CdSnO3 (C2/m), -1.2% isotropic strain within the (001) plane by GGA-PBEsol → a 13.77 Å, unit-cell parameter b 3.250 Å, cell length c 6.408 Å, theoretical density 6.683 g cm⁻³, mean NN distance 2.049 Å, shortest bond length from O to its first coordination sphere 1.963 Å; vs measured: unstrained CdSnO3 (perovskite type, Pnma): density 7.615 g/cm³ (X-ray cell volume)
ordered W0.5Mo0.5Se2, atomically thin sheet, biaxial strain ε_∥ = +2% by GGA-PBEsol → valence band maximum below the vacuum level 5.4 eV
Zr2Fe3Ge (P63/mmc), under uniaxial strain of +3% in the [0001] direction by GGA-PBE → DOS within ~0.4 eV of E_F 0.629 states/eV per atom, DOS spin polarization near E_F -4.46 %, largest local spin magnetic moment μ_spin 1.835 μ_B, E(ε) − E(0) 9.344 meV per atom, uniaxial stress (tension positive) 6.600 GPa
TbMn4Co3O12 (Im-3) by PBE+U → formation energy per atom -2.0 eV atom⁻¹
Mn5FeSn2 (Amm2) by GGA-PBEsol → total magnetic moment per atom 1.2 μB per atom
D019 Ti3Ga by r²SCAN → min. optical phonon freq. at Γ (imag. as negative) 143.2 1/cm
Fe4Ni (Fmmm) by r²SCAN (remark: doubtful: it includes the strain energy of another functional's geometry) → formation energy per atom 0.0 eV atom⁻¹
Bi2Al2As3Cl3, atomically thin sheet by optB86b-vdW (remark: doubtful) → conduction band minimum below the vacuum level 4.5 eV
Mg2AsI (R3m), under uniaxial strain of +3% in the [11-20] direction by GGA-PBEsol → avg. transverse strain ε_T -1.122 %
CsInHf2O6 (P4/mmm) by HSE06@PBE → theoretical energy gap 1.3 eV
Gd4Rh9Si5 (R-3m) by PBE+U → largest local spin magnetic moment μ_spin 6.930 μ_B
NiRu (P4/mmm) by PET-OMat-S (machine-learned potential) (remark: without LO-TO splitting) → ω_max(Γ) 231 1/cm
ordered MoSSe0.25Te0.75 (Cm), -1.6% isotropic strain within the (100) plane by GLLB-SC → theoretical energy gap 0.3 eV
ordered Ge0.5Si0.5C (P-4m2) by B3LYP → theoretical direct band gap 3.344 eV
ZrN (P63/mmc) by GGA-PBE → DOS within ~0.2 eV of E_F 0.370 states/eV per atom, average Fermi velocity 4.610 10⁵ m/s
Mg2Mo2FeO8 (Cmce) by PBE+U → formation energy per atom -2.2 eV atom⁻¹
GeBiSbTe4 (P2) by GGA-PBEsol (remark: doubtful: it includes the strain energy of another functional's geometry) → formation energy per atom 0.0 eV atom⁻¹
CoSe (Cmcm), -1% isotropic strain within the (001) plane by GGA-PBE → total magnetic moment per atom 0.0 μB per atom
BaGeO3 (Amm2), on the lattice of BaSiO3 by GGA-PBEsol → mean NN distance 1.935 Å, mean Ge-site bond distance (CN = 4) 1.776 Å
Ge3Si2C3 (Pm) by MACE-MPA-0 (machine-learned potential) → mean atomic volume 14 Å³ per atom
Zr3Mg (Pm-3n) by SevenNet-0 (machine-learned potential) → mean atomic volume 23 Å³ per atom
SiC (P-6m2) by LDA → min. optical phonon freq. at Γ (imag. as negative) 71.56 1/cm
rhombohedral Al4C3 (R-3m), +4.5% biaxial strain in the (0001) plane by PET-MAD-S 1.6+D3(BJ) (machine-learned potential) → E(ε) − E(0) 53.29 meV per atom, average in-plane stress (σ_xx + σ_yy)/2 (tensile > 0) 15.29 GPa
FeCl2 (R-3m), -0.75% isotropic strain within the (0001) plane by rev-vdW-DF2 → total magnetic moment per atom 1.3 μB per atom; vs measured: unstrained FeCl2 (R-3m): saturation moment per atom 1.467 μB (single crystal, in a saturating field, 4.2 K, saturation magnetisation above the metamagnetic transition)